| Crystal | Space group | System | Theory | Remark | Result | experimental value |
|---|---|---|---|---|---|---|
| FeCuLa2O6 | Fm-3m | - | r2SCAN+U | - | DOS effective mass of electrons mde 1.52 mₑ; minimum CB to CB+1 separation ΔE_min around the CBM 1.76 eV; electron effective mass in the lightest direction 0.82 mₑ; effective electron mass mn* in the direction of largest mass 0.82 mₑ; vertical energy gap from the conduction band edge to the next band up 1.97 eV; hole density-of-states effective mass 3.22 mₑ | - |
| NiSi5P3 | F222 | - | DFT-r2SCAN | - | magnetic moment 0.00 Bohr magnetons per atom | - |
| ZnLi4TeO6 | C2 | - | DFT-r2SCAN | - | ε_elec from r2SCAN 3.32 | - |
| Si2N2IBr | Pc | - | DFT-HSE06 | - | calculated lowest direct bandgap 4.53 eV | - |
| ZrTiTe4 | P2/m | - | r2SCAN+rVV10 | - | formation energy per atom -0.93 eV atom⁻¹ | - |
| CuBr-IV | - | - | r2SCAN+rVV10 | - | cell volume per atom 21.3 Å³/atom | CuBr (F-43m): volume 23.03 Å³/atom (diffraction) |
| NbON | Pmmn | - | r2SCAN+D4 | - | effective hole mass mh* along the direction of smallest mass 0.18 mₑ; VB1–VB2 splitting at the VBM 0.51 eV; average in-plane mh* 0.25 mₑ | - |
| Cu2BaTe2 | Pnma | - | r2SCAN, of the electrons alone, at long wavelengths | - | refractive index 3.214; birefringence magnitude 0.201 | - |
| In2ZnSeS3 | P2_1/m | - | DFT-r2SCAN | - | cell volume per atom 24.6 Å³/atom | - |
| spinel Hf3N4 | - | temperature: 300, bands: hse06, carriers: electrons, doping: 19 | phonons at Γ and the response to a field (r2SCAN) | - | low-frequency dielectric constant used as input to AMSET 51.6; effective polar phonon frequency in energy units 66 meV | - |
| H4F5NO2 | P1 | - | DFT-HSE06 | - | calculated lowest direct bandgap 6.76 eV | - |
| TiAg2Cs2S4 | P4_2/mcm | - | r2SCAN+rVV10 | - | volumetric mass density 4.46 g/cm3; ΔE vs. competing phases -53 meV atom⁻¹; cohesive energy 3.99 eV atom⁻¹ | - |
| HfGeSi | Cmcm | compare: mixture | RPBE | - | RPBE equilibrium volume 17.64 Å³/atom; E_form (GGA-RPBE) -0.473 eV atom⁻¹ | - |
| WNbRbO6 | P4_1 | pair: Nb W | PET-MAD, in a cluster expansion on structures that the potential relaxed and DFT didn't | not scaled to DFT | antisite concentration at 1000 K from a DFT-scaled cluster expansion of a machine-learned potential 49.9 %; energy of ordering from an MLFF-trained cluster expansion scaled to density functional theory 0.0 meV atom⁻¹ | - |
| NbBaSbO6 | Pc | - | DFT-r2SCAN | - | formation energy per atom -2.55 eV atom⁻¹ | - |
| MgHgIn | I4mm | wavelength: 260, thickness: 10 | DFT-r2SCAN | - | CIELAB b* 2; chroma in the L*a*b* color space 2; α_sol (flat surface) 11 %; luminous transmittance in daylight (10 nm film) 19 %; hyperbolic window width ΔE 0.00 eV; variation of reflectance R with polarisation at 260 nm 0 points | - |
| CdHg4Se5 | I-4m2 | - | r2SCAN+rVV10 | - | −Re(ε)/Im(ε) at a wavelength of 633 nm 0.00; R(633 nm) 29 % | - |
| SeOF2 | Pca21 | - | the Bethe-Salpeter equation (on r2SCAN's bands) | - | BSE binding energy of the lowest singlet exciton 2.293 eV; energy difference ΔE between the first non-dark singlet state and the lowest singlet state 0.000 meV; singlet–triplet energy gap ΔEST 680.7 meV | - |
| NbZr | P4/mmm | - | PBEsol, Reuss's bound at 300 K | - | bulk modulus in the Reuss approximation at 300 K calculated with the PBEsol functional 117 GPa | - |
| I-MoCu2S4 | I-42m | - | r2SCAN+D4 | - | volumetric mass density 3.98 g/cm3; ΔE vs. competing phases 59 meV atom⁻¹ | - |
| ThGaN | P4/nmm | - | r2SCAN+rVV10, for the best-conducting or the mean polarisation | - | lowest plasmon energy for the most conductive or the average polarisation 3.08 eV | - |
| Zr2MoP2 | P4/mbm | - | DFT-r2SCAN | - | cell volume per atom 16.4 Å³/atom | - |
| PtLiSb | F-43m | - | r2SCAN, from the optical spectrum | - | free-carrier plasma energy 7.18 eV | - |
| AgBiSe2 | I41/amd | - | DFT-HSE06 | - | calculated lowest direct bandgap 0.39 eV | - |
| CrSBr | I41md | - | r2SCAN+rVV10 | - | DOS effective mass of electrons mde 1.43 mₑ; electron effective mass in the lightest direction 0.75 mₑ; effective electron mass mn* in the direction of largest mass 1.33 mₑ; vertical energy gap from the conduction band edge to the next band up 0.04 eV; hole density-of-states effective mass 5.45 mₑ; effective hole mass mh* along the direction of smallest mass 1.23 mₑ | - |
| ScPb2SbO6 | R3 | - | DFT-HSE06 | - | calculated lowest direct bandgap 4.12 eV | - |
| Tl6SrBa | P4/mmm | wavelength: 633, thickness: 10 | PBE, for the best-conducting or the mean polarisation | - | lowest plasmon energy for the most conductive or the average polarisation 9.55 eV | - |
| LiH | P63/mmc | carriers: holes | PBEsol, with the gap widened to HSE06's | - | ε∞ (scissor-corrected to the HSE06 gap) 3.3; static permittivity εs (HSE06-corrected band gap) 9.7 | - |
| TiPbO3 | Amm2 | - | DFT-r2SCAN | - | volumetric mass density 7.99 g/cm3; ΔE vs. competing phases 10 meV atom⁻¹; cohesive energy 5.74 eV atom⁻¹ | TiPbO3 (macedonite, tetragonal, P4mm): density 7.82 g/cm³ (natural mineral) |
| PdBa2 | I4/mmm | - | DFT-r2SCAN | - | magnetic moment 0.00 Bohr magnetons per atom | - |
| AgSbS2 | Fdd2 | - | r2SCAN+rVV10 | - | volumetric mass density 5.65 g/cm3; ΔE vs. competing phases 24 meV atom⁻¹; cohesive energy 3.27 eV atom⁻¹ | AgSbS2 (miargyrite, C2/c): density 5.26 g/cm³ |
| LuI3 | P6_3/mmc | - | r2SCAN+D4 | - | calculated band gap 2.39 eV | LuI3 (R-3): band gap 4.2 eV |